## Mg3P2 (P-3m1)
PET-OMat-S (machine-learned potential) results
incompressibility: 62 GPa

## cubic intermetallic RuCoCuAl (F4̄3m, No. 216)
MACE-MPA-0 (machine-learned potential) results
incompressibility: 178 GPa

## triclinic copper aluminum platinum fluoride CuAlPt₂F₁₂ (P1̄, No. 2)
PET-MAD-S 1.6 (machine-learned potential) results
incompressibility: 38 GPa

## tetragonal ZrSi₄C₅ (I4̄, No. 82)
SevenNet-l3i5 (machine-learned potential) results
incompressibility: 187 GPa

## tetragonal Ge₅SiN₈ (I4̄, No. 82)
PET-OMAD-S (machine-learned potential) results
incompressibility: 199 GPa

## hexagonal Y₄As₂O₃ (P6̄m2, No. 187)
MACE-MPA-0+D3(BJ) (machine-learned potential) results
incompressibility: 103 GPa

## cubic intermetallic YGa₃ (Pm3̄m, No. 221)
r²SCAN results
incompressibility: 75 GPa

## orthorhombic vanadium tungsten molybdenum silicide VWMoSi₆ (Fmm2, No. 42)
PET-MAD-S 1.6 (machine-learned potential) results
incompressibility: 191 GPa

## trigonal SiSSe (P3m1, No. 156)
PET-OMat-S+D3(BJ) (machine-learned potential) results
incompressibility: 51 GPa

## cubic ZrSiO₄ (F4̄3m, No. 216)
GGA-PBE results
incompressibility: 103 GPa
experiment: ZrSiO4 (I41/amd): bulk modulus 229.3 GPa (single crystal, 295 K, Voigt-Reuss-Hill average of measured adiabatic elastic constants)

## rock-salt YTe
GGA-PBE results
incompressibility: 62 GPa
experiment: bulk modulus 67 GPa (powder, high-pressure energy-dispersive XRD)

## SnSi4 (C2/m)
r2SCAN+SOC results
incompressibility: 82 GPa

## monoclinic calcium zinc oxide CaZnO₂ (C2/m, No. 12)
MACE-MPA-0 (machine-learned potential) results
incompressibility: 111 GPa

## rhombohedral Mn₃SeO₆ (R3̄, No. 148)
CHGNet 0.3.0 (machine-learned potential) results
incompressibility: 127 GPa

## cubic titanium indium nitride Ti₃InN₄ (Pm3̄m, No. 221)
PET-OMat-S (machine-learned potential) results
incompressibility: 231 GPa

## hexagonal intermetallic SrGdCu₁₀ (P6/mmm, No. 191)
SevenNet-0 (machine-learned potential) results
incompressibility: 96 GPa

## tetragonal intermetallic Fe₂CoPd (P4/mmm, No. 123)
PET-OMat-S (machine-learned potential) results
incompressibility: 147 GPa

## trigonal titanium oxide TiO₂ (P3₁21, No. 152)
GGA-PBE results
incompressibility: 69 GPa
experiment: TiO2 (rutile, P42/mnm): bulk modulus 216 GPa

## orthorhombic intermetallic W₃Nb (Cmmm, No. 65)
MACE-MPA-0 (machine-learned potential) results
incompressibility: 324 GPa

## Ga3P2As (I-4m2)
GGA-PBEsol results
incompressibility: 80 GPa

## monoclinic nickel cadmium zinc oxide Ni₂CdZnO₄ (Cm, No. 8)
MACE-MPA-0 (machine-learned potential) results
remark: not the ground state; doubtful: it relaxed to a cell whose proportions differ from the given one's by over 8%
incompressibility: 118 GPa

## AlBNSb (P-6m2)
PET-MAD-S 1.6+D3(BJ) (machine-learned potential) results
incompressibility: 66 GPa

## hexagonal zinc selenide ZnSe (P6₃mc, No. 186), keeping the ZnS lattice
GGA-PBEsol results
incompressibility: 124 GPa
experiment: unstrained ZnSe (F-43m): bulk modulus 64.9 GPa (polycrystal, ultrasonic pulse-echo overlap)

## MnPtSb (F-43m)
GGA-PBE results
incompressibility: 110 GPa

## Fe4Co3Mn (Im-3m)
GGA-PBEsol results
incompressibility: 217 GPa

## tetragonal scandium indium aluminum nitride ScInAl₂N₄ (I4̄, No. 82)
MACE-MPA-0 (machine-learned potential) results
incompressibility: 156 GPa

## W3MoSe8 (P-6m2), on the lattice of W3MoS8
rVV10 results
incompressibility: 112 GPa

## CdZn3O4 (P-43m)
SevenNet-0 (machine-learned potential) results
incompressibility: 121 GPa

## monoclinic AlGa₄PAs₄ (Cm, No. 8)
GFN1-xTB (tight binding) results
incompressibility: 57 GPa

## tetragonal lithium antimonide Li₃Sb (P4/mmm, No. 123)
GGA-PBEsol results
incompressibility: 30 GPa

## Heusler Co₂MnSi (Fm3̄m, No. 225), keeping the Co₂MnGa lattice
r²SCAN results
incompressibility: 186 GPa

## rhombohedral lithium niobium tantalum oxide Li₂NbTaO₆ (R3̄, No. 148)
SevenNet-l3i5 (machine-learned potential) results
incompressibility: 138 GPa